Calculations on cubic ZnSe with LDA yield a volume of 21.8 Å^3/atom. When it is measured, the volume is 22.76 Å³/atom (diffraction).